DFT results

Compound  Space group  System  observed  Functional  Remark  Result
monoclinic ZrO2  P21/c  (001) surface, 7.8 Å film  bulk ZrO2 (P21/c): band gap 5.3 eV  GGA-PBEsol  -  theoretical band-gap energy 3.88 eV
orthorhombic titanium aluminide  No. 47  gallium substitutional on aluminum (GaAl) (next to 7 Al and 5 Ti), 1/12 substitution  -  GGA-PBEsol  -  cell parameter a 3.041 Å; b-axis length 3.760 Å; lattice parameter c 8.523 Å; average distance from the impurity site to the 12 nearest atoms 2.848 Å; volume change per atom -0.235 %
hexagonal antiperovskite Ba3NSb  -  -  -  vdW-DF-C09  -  cell volume per atom 31.6 A^3/atom
monoclinic SnZrS4  No. 12  -  -  PBE+D3(BJ)  -  near-Fermi-level density of states (DOS, window half-width ≈ 0.2 eV) 0.089 states/eV per atom
rhombohedral ordered In0.5Al0.5Sb (11-20) surface  No. 160  4.5 Å thick  -  GGA-PBE  -  mean nearest-neighbour distance 2.702 Å; separation of the film's two opposite outermost atomic planes 3.085 Å; minimum atomic pair distance r_min 2.650 Å
1T-tin diselenide  No. 164  ultrathin sheet, 1-layer  SnSe2 (P-3m1): electron affinity 5.18 eV (n-type)  r2SCAN+D3(BJ)  -  EA 5.21 eV
tetragonal ordered Sc0.6Ga0.4N  No. 139  -  -  r²SCAN  -  cell parameter a 3.123 Å; lattice parameter c 21.95 Å; ρ_calc 5.342 g/cc; mean nearest-neighbour distance 2.160 Å; Ga–neighbour distance averaged over the 6 closest atoms 2.195 Å
monoclinic ordered TiGe0.5Si1.5 (1 0 0) surface  No. 5  6.3 Å thick  -  GGA-PBEsol  -  surface energy per unit area 1.98 J/m^2
CsLaCdN2  Cmc21  (100) surface, 5.6 Å film  -  GGA-PBEsol  -  surface energy per unit area 0.78 J/m^2
Ga4AlP4As  R3m  (11-20) surface, 5.8 Å film  -  GGA-PBEsol  -  surface energy per unit area 0.90 J/m^2
hexagonal close-packed lutetium (0001) surface  -  10.7 Å thick  -  GGA-PBE  -  near-Fermi-level density of states (DOS, window half-width ≈ 0.2 eV) 2.276 states/eV per atom
orthorhombic FeTiB2 (1 0 0) surface  No. 31  6.0 Å thick  -  r²SCAN  not the ground state  magnetic moment per atom 0.38 μ_B/atom